SeSi (C2/m, monoclinic) by r2SCAN+rVV10 → mean atomic volume 26.2 Å3/atom
L21 Ru$_2$SnTi by r2SCAN meta-GGA → mean atomic volume 15.3 Å3/atom
CuCdO2 (P2/c) by HSE06 hybrid DFT → mean atomic volume 11.7 Å3/atom
TaCo3B2 (P63/mmc) by r2SCAN meta-GGA → mean atomic volume 9.6 Å3/atom
CoGaNb$_4$Te$_4$ (Ibam, orthorhombic) by r2SCAN+rVV10 → mean atomic volume 23.6 Å3/atom
Ag$_6$KLaO$_{12}$SbSc$_3$ (P312, trigonal) by r2SCAN meta-GGA → mean atomic volume 15.3 Å3/atom
LaHfO2(AsO4) (P-1) by r2SCAN+rVV10 → mean atomic volume 12.6 Å3/atom
Li2Mn2GaTe5 (C2) by r2SCAN meta-GGA → mean atomic volume 30.6 Å3/atom
AgF$_6$Fr$_2$Ga (Fm$\bar{3}$m, cubic) by HSEsol → mean atomic volume 17.2 Å3/atom
hexagonal FeGe (P6/mmm) by r2SCAN meta-GGA → mean atomic volume 14.7 Å3/atom; vs experimental value: FeGe (P213): volume 12.89 Å³/atom (diffraction)
Cr2OCl4 (C2/m) by r2SCAN+U+rVV10 → mean atomic volume 19.3 Å3/atom
AgLa$_2$Nb (P2/c, monoclinic) by r2SCAN meta-GGA → mean atomic volume 28.5 Å3/atom
Mn$_3$RuSc$_2$ (P6$_3$/mmc, hexagonal) by r2SCAN meta-GGA → mean atomic volume 16.3 Å3/atom
Sr5VSb4 (Cmc21) by r2SCAN meta-GGA → mean atomic volume 38.1 Å3/atom
Ca2Y3Bi3 (P63/mcm) by r2SCAN+rVV10 → mean atomic volume 29.4 Å3/atom
Bi$_3$Pd$_2$SrY (P$\bar{4}$m2, tetragonal) by r2SCAN meta-GGA → mean atomic volume 28.9 Å3/atom
N$_6$Nb$_3$Ta (Pmc2$_1$, orthorhombic) by r2SCAN meta-GGA → mean atomic volume 10.0 Å3/atom
MoN$_2$Sc (R$\bar{3}$m, rhombohedral), spin-restricted by r2SCAN meta-GGA → mean atomic volume 10.4 Å3/atom
Ti5VCrSb (Pmm2) by r2SCAN meta-GGA → mean atomic volume 16.8 Å3/atom
LiV2S4 (F-43m) by r2SCAN+rVV10 → mean atomic volume 17.4 Å3/atom
FeGa$_3$O$_6$ (P$\bar{6}$m2, hexagonal) by r2SCAN+rVV10 → mean atomic volume 10.2 Å3/atom
B1 BeO by r2SCAN meta-GGA → mean atomic volume 5.9 Å3/atom; vs experimental value: BeO (P63mc): volume 6.90 Å³/atom (diffraction)
Hf$_3$N$_3$Y (R3m, rhombohedral) by r2SCAN meta-GGA → mean atomic volume 14.1 Å3/atom
AgBi$_2$Ca (P4/nmm, tetragonal), spin-restricted by r2SCAN meta-GGA → mean atomic volume 27.3 Å3/atom
Ag$_2$CaO$_4$V (P$\bar{1}$, triclinic) by r2SCAN+U → mean atomic volume 13.7 Å3/atom
CsPO3 (Pnma) by r2SCAN0 → mean atomic volume 19.7 Å3/atom
N$_2$NiZr (C2/m, monoclinic) by r2SCAN meta-GGA → mean atomic volume 11.0 Å3/atom
AgZn2F6 (P21/c) by r2SCAN meta-GGA → mean atomic volume 12.5 Å3/atom
Ga$_2$O$_4$SeTi (Pbcm, orthorhombic) by r2SCAN+U+rVV10 → mean atomic volume 14.2 Å3/atom
Ag$_2$RhSe$_5$Si (P$\bar{1}$, triclinic) by r2SCAN+rVV10 → mean atomic volume 22.1 Å3/atom
As$_2$S$_3$Sc$_4$ (P$\bar{1}$, triclinic) by r2SCAN+rVV10 → mean atomic volume 21.0 Å3/atom
FeNi$_2$O$_6$Sb (R3, rhombohedral) by PBE0 → mean atomic volume 10.5 Å3/atom